Calculated properties

compound & space group & system & observed & functional & remark & result \\
\hline
monoclinic Br$_{2}$Cl$_{3}$F$_{3}$ & #8 & - & - & PET-MAD-S 1.6+D3(BJ) (machine-learned potential) & - & volume per atom 21 Å³/atom \\
Zn3InAlO6 & R3m & +1% uniaxial strain along [0001] & - & PET-MAD-S 1.6 (machine-learned potential) & - & E(ε) − E(0) 0.752 meV per atom; axial stress under uniaxial loading (tensile positive) 2.101 GPa \\
tetragonal MnFeAl$_{4}$O$_{8}$ & #119 & - & - & r2SCAN meta-GGA & - & net magnetization 0.1 μB per atom \\
2H-tungsten ditelluride & - & - & - & DFT-LDA & without LO-TO splitting & maximum zone-center phonon frequency (no LO-TO splitting) 249 1/cm \\
Hg4SSeTe2 & Pmm2 & - & - & DFT (PBE) & - & mass density 9.324 g cm⁻³; ⟨d$_{NN}$⟩ 2.845 Å; lattice parameter a 4.099 Å; cell length b 6.073 Å; lattice constant c 8.359 Å; average distance from the Hg site to its 6 nearest neighbors 2.966 Å \\
In4Sb3N & P-43m & - & - & LAK & - & volume per atom 31 Å³/atom \\
trigonal Eu$_{3}$O$_{2}$S & #164 & - & - & MACE-MPA-0 (machine-learned potential) & - & C44 54.12 GPa; VRH Poisson's ratio 0.235; longitudinal wave speed c$_{L}$ in a polycrystal 4.317 km s⁻¹; shear sound speed (polycrystalline) 2.539 km s⁻¹; Debye characteristic temperature from elastic data 313.7 K \\
zinc selenide & - & fixed ZnS cell & unstrained ZnSe (wurtzite, P63mc): band gap 2.8 eV (300 K, direct) & GW (G0W0@PBE) & - & calculated minimum direct band gap 2.848 eV \\
cubic Na$_{3}$CuBr$_{4}$ & #215 & - & - & MACE-MPA-0 (machine-learned potential) & - & incompressibility 17 GPa \\
trigonal RbLiCu$_{2}$Te$_{2}$ & #164 & - & - & PET-OMAD-S (machine-learned potential) & - & enthalpy of formation -0.5 eV atom⁻¹ \\
body-centered cubic tantalum & - & pressure: 1.5 GPa & Ta (Im-3m) at ambient pressure: volume 18.01 Å³/atom (diffraction) & revPBE & - & volume per atom 18 Å³/atom \\
monoclinic Mg$_{4}$ZrSnO$_{8}$ & #10 & biaxially strained by +3% in the (001) plane & - & MACE-MPA-0+D3(BJ) (machine-learned potential) & - & E(ε) − E(0) 14.95 meV per atom; average in-plane normal stress (+ tensile, − compressive) 6.385 GPa \\
cubic perovskite GeTiO$_{3}$ & - & - & - & DFT (PBEsol) & without LO-TO splitting & maximum zone-center phonon frequency (no LO-TO splitting) 579 1/cm \\
VTaCN & P3m1 & - & - & RPBE & - & mean density of states in a window of roughly ±0.2 eV centred on E$_{F}$ 0.662 states/eV per atom; mean carrier speed at the Fermi energy 2.876 10⁵ m/s \\
Cd4HgZnS6 & Cm & - & - & Stillinger-Weber (force field) & - & arithmetic mean of the Voigt and Reuss shear moduli 34.81 GPa; VRH-averaged elastic modulus E 88.37 GPa; VRH Poisson's ratio 0.269; longitudinal wave speed c$_{L}$ in a polycrystal 4.588 km s⁻¹; shear sound speed (polycrystalline) 2.578 km s⁻¹; Debye characteristic temperature from elastic data 296.1 K \\
MnPS3 & C2/m & -0.75% uniaxial strain along [010] & - & DFT-LDA & doubtful & direction-averaged hole mass m$_{h}$ (harmonic mean) 1.044 m_0 \\
monoclinic HfZrTiSiO$_{8}$ & #3 & biaxially strained by -1% in the (100) plane & - & DFT-LDA & - & E(ε) − E(0) 1.599 meV per atom; average in-plane normal stress (+ tensile, − compressive) -2.226 GPa \\
orthorhombic Ga$_{2}$Al$_{2}$N$_{3}$P & #25 & - & - & PET-OMAD-S (machine-learned potential) & without LO-TO splitting & maximum zone-center phonon frequency (no LO-TO splitting) 665 1/cm \\
trigonal InAl$_{3}$P$_{4}$ & #156 & biaxially strained by +2% in the (11-20) plane & - & GFN1-xTB (tight binding) & - & volume per atom 23 Å³/atom \\
monoclinic Zr$_{2}$NbHfSi$_{4}$ & #6 & - & - & DFT-LDA & - & mean density of states in a window of roughly ±0.2 eV centred on E$_{F}$ 0.390 states/eV per atom \\
Na3As-type sodium antimonide & - & (0001) in-plane biaxial strain of +1.6%, no out-of-plane cell relaxation & - & DFT (PBE) & - & E(ε) − E(0) 2.882 meV per atom; average in-plane normal stress (+ tensile, − compressive) 0.873 GPa \\
orthorhombic BaPbHfZrO$_{6}$ & #47 & - & - & r2SCAN meta-GGA & - & lattice parameter a 4.170 Å; cell length b 5.894 Å; lattice constant c 5.895 Å; mass density 8.141 g cm⁻³; ⟨d$_{NN}$⟩ 2.253 Å; min. Pb–1NN distance 2.947 Å \\
NaNbS2 & P63/mmc & +1.5% biaxial strain in the (10-10) plane & - & DFT (PBE) & - & frequency of the lowest Γ-point optical mode (negative values denote imaginary frequencies) 47.03 1/cm \\
orthorhombic W$_{3}$GeSi$_{5}$ & #42 & biaxially strained by +1.5% in the (001) plane & - & PET-MAD-S 1.6 (machine-learned potential) & - & volume per atom 14 Å³/atom \\